Simulation summary

- Mo3IrPt2 [P2/m]: BEEF-vdW (remark: doubtful: it includes the strain energy of another functional's geometry) heat of formation -0.31 eV per atom
- Sc4PdIn3 [P4/mmm]: r²SCAN+D3(BJ) (remark: doubtful: it includes the strain energy of another functional's geometry) heat of formation -0.66 eV per atom
- Mg5ZnGeO8 [Immm]: MACE-MPA-0 (machine-learned potential) heat of formation -2.46 eV per atom
- ScGaSi2O7 [C2]: DFT (PBEsol) heat of formation -2.84 eV per atom
- Au2Zn2In [P4/mbm]: PBEsol+SOC heat of formation -0.15 eV per atom
- Hg6ZnCd5Se4Te8 [Fmm2]: PET-MAD-S 1.6 (machine-learned potential) heat of formation -0.44 eV per atom
- Mn5Fe2Ni3 [P4/mmm]: SevenNet-l3i5 (machine-learned potential) heat of formation -0.02 eV per atom
- YbRu2Si2 [I4/mmm]: hybrid DFT (HSE06) (remark: doubtful: it includes the strain energy of another functional's geometry) heat of formation -0.85 eV per atom
- SnPbSb2O4Cl2 [Amm2]: DFT (PBEsol) heat of formation -1.36 eV per atom
- Nb6Si3S3TeSe2 [P31m]: r²SCAN+D3(BJ) heat of formation -0.69 eV per atom
- Y5Sn3 [I4/mcm]: hybrid DFT (HSE06) (remark: doubtful: it includes the strain energy of another functional's geometry) heat of formation -0.83 eV per atom [observed: Y5Sn3 (P63/mcm): formation enthalpy -582.4 kJ/mol (calorimetry)]
- Np4S3O [Pm-3m]: DFT (PBEsol) heat of formation -1.34 eV per atom
- W2Ga2Al7 [C2/m]: hybrid DFT (HSE06) (remark: doubtful: it includes the strain energy of another functional's geometry) heat of formation -0.08 eV per atom
- Pd2Au8Ag [C2/m]: DFT (r2SCAN) heat of formation -0.09 eV per atom
- LaRu2Si2N [I4/mmm]: DFT (PBEsol) heat of formation -0.95 eV per atom
- ordered Ir2Si0.5Ge0.5 [Pmn21]: vdW-DF3-opt2 (remark: doubtful: it includes the strain energy of another functional's geometry) heat of formation -0.26 eV per atom
- Ta2Sn [I4/mmm]: r²SCAN+SOC heat of formation -0.04 eV per atom
- Bi2S2Se [Immm]: hybrid DFT (HSE06) heat of formation -0.30 eV per atom
- ScIn3Ga2Al4N10 [C2]: PET-MAD-S 1.6 (machine-learned potential) heat of formation -0.95 eV per atom
- V3PN [Cmcm]: vdW-DF3-opt1 (remark: doubtful: it includes the strain energy of another functional's geometry) heat of formation -1.08 eV per atom
- Ta2Nb2SeS11 [Pm]: HSE06+D3(BJ) (remark: doubtful: it includes the strain energy of another functional's geometry) heat of formation -1.01 eV per atom
- Sr3Bi2 [R-3]: PET-OMat-S (machine-learned potential) heat of formation -0.89 eV per atom
- HfW2RuO8 [Cmm2]: DFT (PBEsol) heat of formation -2.14 eV per atom
- Hf3Zr2S4Se6 [Cm], sheet, 1 monolayer: r²SCAN+D3(BJ)+SOC (remark: doubtful: it includes the strain energy of another functional's geometry) heat of formation -1.61 eV per atom